crystal  symmetry  functional  volume [Å³/atom]  experimental value
L12 PdCu3  Pm-3m  DFT (PBEsol)  12.2  volume 12.56 Å³/atom (diffraction)